Simulation summary

## Zr5Au3 (space group P4/mmm)
DFT-r2SCAN results
bulk modulus: 130 GPa

## AgCuAl₂Se₄ (space group Pmm2, no. 25)
DFT-HSE06 results
density: 4.829 g/cm³
mean distance to the nearest neighbour: 2.440 Å

## In₇N₃P₃As (space group Imm2, no. 44)
DFT-r2SCAN results
volume: 21.2 Å³ per atom

## Fe₃Pd₂Ni (space group Imma, no. 74)
PBEsol+DMFT results
calculated band gap: 0.00 eV

## iridium (Ir), +1.5% shear deformation between [110] and [001]
DFT-r2SCAN results
density of states within about 0.2 eV of the Fermi level: 0.896 states/eV per atom
mean Fermi velocity: 8.000 10⁵ m/s
energy relative to the unstrained cell: 2.770 meV/atom
shear stress: 4.179 GPa

## Ti2TaNi (space group P4/mmm)
DFT-r2SCAN results
density of states within about 0.2 eV of the Fermi level: 0.802 states/eV per atom
mean Fermi velocity: 2.708 10⁵ m/s

## ordered Hf₀.₇₅Zr₀.₂₅O₂ (space group Cc, no. 9)
DFT-r2SCAN results
calculated band gap: 3.79 eV

## MgSc3Cu2 (space group P4/mmm)
PET-OMat-S (machine-learned potential) results
lowest optical phonon at the zone centre (negative if imaginary): 88.48 cm⁻¹

## Mg₂CdZnTe₄ (space group I4̄2m, no. 121)
DFT-HSE06 results
density: 4.655 g/cm³
mean distance to the nearest neighbour: 2.727 Å
lattice constant a: 6.411 Å
lattice constant c: 25.58 Å

## TaCo₂Al (space group Fm3̄m, no. 225), (001) biaxial strain, ε = +0.5%
DFT-PBEsol results
density of states within about 0.2 eV of the Fermi level: 0.419 states/eV per atom
mean Fermi velocity: 2.910 10⁵ m/s
spin polarisation near the Fermi level: 20.41 %
largest spin moment on one atom: 0.976 μB
energy relative to the unstrained cell: 0.582 meV/atom
mean in-plane stress, positive in tension: 1.609 GPa
experiment: unstrained TaCo2Al (Fm-3m): ordered moment = 0.75 μB (for Co)

## C₈H₆O₂ (space group P2₁/c, no. 14)
TM results
remark: doubtful: it includes the strain energy of another functional's geometry
formation energy: -0.16 eV per atom

## Al₃B₅N₅As₃ (space group P3m1, no. 156)
mBEEF results
calculated band gap: 0.00 eV

## Fe2B (space group I4/mcm), at 4.5 GPa
rSCAN results
density of states within about 0.2 eV of the Fermi level: 0.442 states/eV per atom
spin polarisation near the Fermi level: -55.83 %
largest spin moment on one atom: 2.458 μB
experiment: Fe2B (tetragonal CuAl2-type, I4/mcm) at ambient pressure: ordered moment = 1.9 μB (for Fe)

## Mo2CoB2 (space group Immm)
RPA@r²SCAN results
formation energy: -0.45 eV per atom

## Ag2CdGeTe3S (space group P1), P1 order with 50% unlike pairs
DFT-HSE06 results
volume: 29.9 Å³ per atom

## CrTeO6 (space group P4/mmm)
DFT-PBEsol results
formation energy: -0.99 eV per atom

## Ag₄Ru₅ (space group I4/mmm, no. 139)
DFT (LDA) results
remark: doubtful: it includes the strain energy of another functional's geometry
formation energy: 0.22 eV per atom

## CsRb₂ReO₄ (space group I4̄, no. 82)
DFT-PBEsol results
remark: without LO-TO splitting
highest zone-center phonon frequency: 842 cm⁻¹

## Sr₂TiPtO₆ (space group Fm3̄m, no. 225)
optB88-vdW results
onset of strong absorption (10 per μm): 2.513 eV
reflectance at 589 nm: 26.47 %
refractive index at 589 nm: 3.115
extinction coefficient at 589 nm: 0.117
refractive index at 193 nm: 1.646
extinction coefficient at 193 nm: 1.204

## CoCuSn₂ (space group P3̄m1, no. 164)
DFT-PBEsol results
formation energy: -0.08 eV per atom

## SrMnAs2 (space group I4/mmm), at 1.5 GPa
SevenNet-0 (machine-learned potential) results
volume: 20.8 Å³ per atom

## PtTaS₂Te₂ (space group P3m1, no. 156)
rev-vdW-DF2 results
volume: 22.8 Å³ per atom

## Sr2MnGe2OS6 (space group P-421m), no spin
DFT-PBEsol results
energy relative to the ferromagnetic start: 1681 meV per Mn atom

## copper antimony disulfide (CuSbS₂) (space group Pnma, no. 62), pressurized to 3 GPa
vdW-DF-cx results
calculated smallest direct gap: 1.029 eV
experiment: CuSbS2 (Pnma) at ambient pressure: smallest direct gap = 1.45 eV (powder, diffuse reflectance)